Calculated properties

- tetragonal BaTiO$_{3}$ (P4mm, tetragonal): B3LYP ΔE$_{f}$ -3.37 eV per atom [lab value: formation enthalpy = -1660 kJ/mol (298 K, Barin's thermochemical tables)]
- Ag$_{4}$V$_{2}$O$_{7}$ (Pbca, orthorhombic), using the r²SCAN-relaxed structure: r2SCAN0 theoretical minimum direct energy gap 3.76 eV
- EuIn$_{2}$As$_{2}$ (P6$_{3}$/mmc, hexagonal): HSEsol mean atomic volume 27.1 Å³/atom [lab value: volume = 27.42 Å³/atom (90 K, diffraction)]
- hexagonal close-packed Os: AM05 longitudinal sound velocity 6.02 km s⁻¹, v$_{T}$ 3.55 km s⁻¹, Θ$_{D}$ 489 K [lab value: longitudinal speed of sound = 5750 m/s (polycrystal, 293 K), transverse speed of sound = 3340 m/s, or 3.34 km/s (hcp), Debye temperature = 500 K (0 K)]
- Heusler Ni$_{2}$NbGa (Fm$\bar{3}$m, cubic): r2SCAN+D4 a 5.919 Å [lab value: a = 5.956 Å (experimental value quoted from Waki et al.)]
- spinel CdSc$_{2}$S$_{4}$: hybrid DFT (HSE06) ΔE$_{f}$ -1.77 eV per atom
- Cs$_{2}$ZnGe$_{3}$Se$_{8}$ (P2$_{1}$2$_{1}$2$_{1}$, orthorhombic): vdW-DF3-opt2 ΔE$_{f}$ -0.64 eV per atom
- Hf$_{2}$Au (I4/mmm, tetragonal): B3LYP ΔE$_{f}$ -0.47 eV per atom